{"formula": "Na2FeAlMo2O10", "sg": "P3m1", "xc": "r2SCAN+U", "shear modulus [GPa]": 32, "Young's modulus [GPa]": 85}
{"formula": "WRe", "sg": "Fd-3m", "xc": "DFT (r2SCAN)", "shear modulus [GPa]": 154, "Young's modulus [GPa]": 400}
{"formula": "alpha-B6O", "lab value": "shear modulus = 203 GPa (ceramic, 298 K, with <1% boron, extrapolated to zero porosity), Young's modulus = 484 GPa (polycrystal, 99% dense, pulse-echo ultrasound)", "xc": "DFT (r2SCAN)", "shear modulus [GPa]": 220, "Young's modulus [GPa]": 504}
{"formula": "BaPbSn", "sg": "P6_3mc", "xc": "r2SCAN+rVV10", "shear modulus [GPa]": 20, "Young's modulus [GPa]": 50}
{"formula": "LaYRhAl4Si2", "sg": "I4mm", "xc": "DFT (r2SCAN)", "shear modulus [GPa]": 63, "Young's modulus [GPa]": 154}
{"formula": "BeB2C2", "sg": "Pmmn", "xc": "DFT (r2SCAN)", "shear modulus [GPa]": 163, "Young's modulus [GPa]": 386}
{"formula": "Mn3Ni2Be20Al5", "sg": "Cmc21", "xc": "DFT (r2SCAN)", "shear modulus [GPa]": 147.9, "Young's modulus [GPa]": 323}
{"formula": "Lu2Fe4GeSiC2", "sg": "Cm", "xc": "DFT (r2SCAN)", "shear modulus [GPa]": 64, "Young's modulus [GPa]": 165}